Simulation summary

* FeBe5 (P-3m1): r²SCAN bulk modulus K 132 GPa
* LiInTeSe (No. 24): r2SCAN+rVV10 bulk modulus K 32 GPa
* crednerite CuMnO2: r²SCAN bulk modulus K 129 GPa [observed: bulk modulus 116 GPa (monoclinic distorted delafossite, powder, synchrotron XRD in diamond anvil cell)]
* ZrCoZnGa4 (P4/mmm), no spin: r²SCAN bulk modulus K 122 GPa
* IrB (iridium monoboride) (No. 194): r²SCAN bulk modulus K 335 GPa
* GdYN2 (No. 166): r²SCAN bulk modulus K 165 GPa
* NaOCN (sodium cyanate) (No. 19): PBE bulk modulus K 20 GPa
* AcCuSn (No. 194): r²SCAN bulk modulus K 66 GPa
* NaLi2Pt2Zn3 (No. 160): r²SCAN bulk modulus K 79 GPa
* GdIrPt (No. 91): r²SCAN bulk modulus K 189 GPa
* ScMgNi (No. 63): r²SCAN bulk modulus K 65 GPa
* NaB2F7 (No. 4): PBE bulk modulus K 10 GPa
* Th2OsSi3 (No. 44): r²SCAN bulk modulus K 132 GPa
* YCuZn (No. 62): r²SCAN bulk modulus K 81 GPa
* ScNiAl (P-62m), no spin: r²SCAN bulk modulus K 117 GPa
* Cr2SiB2 (No. 194): r²SCAN bulk modulus K 214 GPa
* LaCr2Si2C (No. 123): r²SCAN bulk modulus K 142 GPa
* Gd2Mn2Cl (No. 194): r2SCAN+rVV10 bulk modulus K 48 GPa
* KNi2SbTe2 (No. 194): r²SCAN bulk modulus K 55 GPa
* Mn3Ni4Al (P4/mmm): r²SCAN bulk modulus K 159 GPa
* La2Mo5N9 (P4/mmm): r²SCAN bulk modulus K 250 GPa
* CsPb2CoO6 (No. 162): r2SCAN+rVV10 bulk modulus K 60 GPa
* NaAlSi2O6 jadeite: r²SCAN bulk modulus K 139 GPa [observed: bulk modulus 143 GPa (jadeite, single crystal, 298 K, adiabatic)]
* alpha-TiNBr (Pmmn): r2SCAN+rVV10 bulk modulus K 49 GPa